DFT results

With DFT (r2SCAN), we obtain for Hf2V2C3 (I4/mmm) an E_form of -0.63 eV per atom.
With MS-B86bl, we obtain for CsKHgTe (F-43m) a V/N of 44.9 Å³ per atom.
With DFT-PBEsol, we obtain for Ni3InSi2 (P6/mmm) a V/N of 13.7 Å³ per atom.
Calculations on Na2LaScTe4 (P2/m) with DFT-PBEsol yield an E_form of -1.25 eV per atom.
Calculations on CdZn4S3Se2 (R3m) (on the lattice of MgZn4S3Se2) with PBEsol+D3(BJ) yield a computed smallest valence-to-conduction band gap at the same k-point of 1.317 eV.
Experiment gives NaMgSb (P4/nmm) a volume of 27.57 Å³/atom (diffraction). With DFT (LDA), we obtain for NaMgSb (P4/nmm) a V/N of 26.2 Å³ per atom.
Calculations on Hf2ZrRu3Fe3Si3 (Imm2) with TM yield an E_form of -0.69 eV per atom.
Calculations on HfCoCuSi2 (I-4m2) (on the lattice of HfRhCuSi2) with MACE-MPA-0 (machine-learned potential) (remark: without LO-TO splitting) yield a highest phonon wavenumber at q = 0 (without LO–TO splitting) of 407 1/cm.